Simulation summary

When RuFe2Pd [P4/mmm, tetragonal] (at a pressure of 8 GPa) is calculated with r²SCAN (remark: doubtful), the mean atomic volume is 13.1 Å³/atom. We ran PET-OMat-S (machine-learned potential) on HfTiVN3 [I4mm, tetragonal] (+1.2% biaxial strain parallel to (001)) and found that its mean atomic volume is 10.4 Å³/atom. When BaCaTi2O6 [Fm-3m] is calculated with MACE-MPA-0+D3(BJ) (machine-learned potential), the mean atomic volume is 12.2 Å³/atom. We ran GGA-PBEsol on Pd4SiGe3 [Pm, monoclinic] (at a pressure of 20 GPa) and found that its mean atomic volume is 14.0 Å³/atom. When hexagonal cadmium(II) telluride (B4-type starting model) is calculated with MACE-MPA-0 (machine-learned potential), the mean atomic volume is 36.9 Å³/atom. When CdTe (F-43m) is measured, the volume is 34.01 Å³/atom (diffraction). We ran PET-OMat-S (machine-learned potential) on CeZrNi4 [F-43m, cubic] and found that its mean atomic volume is 14.8 Å³/atom. We ran GFN1-xTB (tight binding) on GeSi3 [P-4m2, tetragonal] (+3% biaxial strain parallel to (100)) and found that its mean atomic volume is 23.5 Å³/atom. We ran GGA-PBE on Y3ScCu4 [Im-3m, cubic] (-1.5% biaxial strain parallel to (001)) and found that its mean atomic volume is 19.9 Å³/atom. We ran PBE+D3 on InGa3Te4 [P3m1, trigonal] (under uniaxial strain of +1.5% in the [1-100] direction) and found that its mean atomic volume is 32.4 Å³/atom. When AgIn [P3m1, trigonal] is calculated with r²SCAN, the mean atomic volume is 21.1 Å³/atom. We ran r²SCAN on zinc-blende gallium(III) antimonide [F-43m, cubic] and found that its mean atomic volume is 28.8 Å³/atom. When WMo4As4P [Cm] (+0.8% biaxial strain in the (001) plane) is calculated with DFT-LDA, the mean atomic volume is 15.6 Å³/atom. We ran MACE-MPA-0 (machine-learned potential) on Cu3Sn [P63/mmc] (+1.5% uniaxial strain along [1-100]) and found that its mean atomic volume is 14.6 Å³/atom. Experiment gives unstrained Cu3Sn (Cmcm) a volume of 14.28 Å³/atom (293 K, diffraction). We ran r²SCAN on B2 RhAl [Pm-3m] (at 15 GPa) and found that its mean atomic volume is 12.4 Å³/atom. When tantalum(IV) oxide [Fm-3m, cubic] (at a pressure of 6 GPa) is calculated with PET-OMat-S (machine-learned potential), the mean atomic volume is 10.3 Å³/atom. In the lab, TaO2 (I41/a) at ambient pressure shows a volume of 11.31 Å³/atom (diffraction). We ran GGA-PBEsol on zinc metasilicate [Imm2, orthorhombic] (relaxed from the Cm phase) and found that its mean atomic volume is 8.8 Å³/atom. As measured, ZnSiO3 (C2/c) has a volume of 11.05 Å³/atom (diffraction).